Calculations on LaPdPb (P63mc) with rev-vdW-DF2 yield a volume of 26 Å³ per atom.
Calculations on CuGa2AsS2 (I-4m2) (uniaxially strained by -1% along [100]) with PBEsol yield a volume of 20 Å³ per atom.
Calculations on CaLiAuAl (Cmc21) with PBEsol yield a resistivity at 300 K of 25 μΩ cm.
With vdW-DF-cx, we obtain for Ta2Au (Fmmm) a density of states within about 0.4 eV of the Fermi level of 0.656 states/eV per atom.
With rVV10, we obtain for alpha-GeSe (uniaxially strained by +0.5% along [010]) a lowest optical phonon at the zone centre (negative if imaginary) of 22.67 cm⁻¹.
With HSE06, we obtain for B3GaP4 (P3m1) (remark: doubtful) a theoretical smallest direct gap of 1.564 eV.
Calculations on KBTiO4 (I-4) with DD-r²SCANH yield a theoretical smallest direct gap of 7.597 eV.
Calculations on PdSeO4 (C2/c) with optB86b-vdW yield a theoretical band gap of 1.3 eV.
With PBEsol, we obtain for MoRh2Cu (I4/mmm) (remark: doubtful: it relaxed to a cell whose proportions differ from the given one's by over 8%) a volume of 13 Å³ per atom.
Calculations on tetragonal SrTiO3 (uniaxially strained by +1% along [100]) with LDA yield a theoretical band gap of 1.8 eV. Measurements on unstrained SrTiO3 (I4/mcm) find a band gap of 3.2 eV (single crystal, 4.2 K, spectroscopic ellipsometry).
With r2SCAN, we obtain for RbNaCdTe2 (I-4m2) a density of 4.502 g/cm³, a mean distance to the nearest neighbour of 3.162 Å, a lattice constant a of 4.752 Å, a lattice constant c of 15.55 Å and a mean distance from the Te site to its 4 nearest neighbours of 2.958 Å.
With AK13, we obtain for ordered Mg0.5Zn0.5S0.5Se0.5 (Pmm2) a theoretical band gap of 3.8 eV.
With PBEsol, we obtain for Rb2NaTiOF5 (I4mm) an elastic constant C44 of 26.09 GPa, a highest zone-centre vibration of the computed cell of 862.1 cm⁻¹, a Poisson's ratio (Hill average) of 0.255, a longitudinal speed of sound in a polycrystal of 4.453 km/s, a transverse speed of sound in a polycrystal of 2.554 km/s and an elastic Debye temperature of 341.2 K.
Calculations on SrCuSF (P4/nmm) with LDA yield a theoretical smallest direct gap of 1.744 eV. Measurements on it find a band gap of 3.1 eV.
With PET-OMat-S (machine-learned potential), we obtain for δ-AuSn (P63/mmc) (+1.2% biaxial strain in the (0001) plane) (remark: without LO-TO splitting) a top optical phonon of 160 cm⁻¹.
Calculations on Co4PtAl5 (P4/mmm) ([110], [001] shear strain component = +1.12%) with HSE06 (remark: without LO-TO splitting) yield a top optical phonon of 443 cm⁻¹.